{"formula": "Al7P4As3", "sg": "R3m", "xc": "PBEsol+D3(BJ)", "calculated max. energy gap near EF [eV]": 1.261, "calculated E_gap (HOMO-LUMO) [eV]": 1.261}
{"formula": "O₅Ta₂", "sg": "Cmmm, #65", "xc": "HSEsol", "calculated max. energy gap near EF [eV]": 3.514, "calculated E_gap (HOMO-LUMO) [eV]": 3.514, "experimental value": "O5Ta2 (phase not stated): band gap = 4.0 eV"}
{"formula": "HfZrO4", "sg": "P-4m2", "case": "neutral Zr vacancy, 24-atom cell", "xc": "GGA-PBE", "calculated max. energy gap near EF [eV]": 2.982, "calculated E_gap (HOMO-LUMO) [eV]": 0.262}
{"formula": "AlO₃Sc", "sg": "R3c, #161", "xc": "r²SCAN+D3(BJ)-ATM", "calculated max. energy gap near EF [eV]": 5.266, "calculated E_gap (HOMO-LUMO) [eV]": 5.266}
{"formula": "AlN₂Sc", "sg": "Cm, #8", "xc": "HSE", "calculated max. energy gap near EF [eV]": 4.523, "calculated E_gap (HOMO-LUMO) [eV]": 4.523}
{"formula": "In2Al2As3P", "sg": "Fmm2", "case": "Hg substituting for In, 25% Hg", "xc": "r²SCAN+rVV10", "calculated max. energy gap near EF [eV]": 1.015, "calculated E_gap (HOMO-LUMO) [eV]": 0.000}
{"formula": "Bi₂BrI₅", "sg": "Cm, #8", "case": "neutral Br_I defect (site 1 of 3), supercell of 24 atoms", "xc": "PBE+D3(BJ)", "calculated max. energy gap near EF [eV]": 2.181, "calculated E_gap (HOMO-LUMO) [eV]": 2.181}
{"formula": "AlGaO₃", "sg": "R32, #155", "xc": "HSEsol", "calculated max. energy gap near EF [eV]": 5.917, "calculated E_gap (HOMO-LUMO) [eV]": 5.917, "experimental value": "AlGaO3 (alloy, R-3c): band gap = 6.45 eV (film, XPS energy-loss onset)"}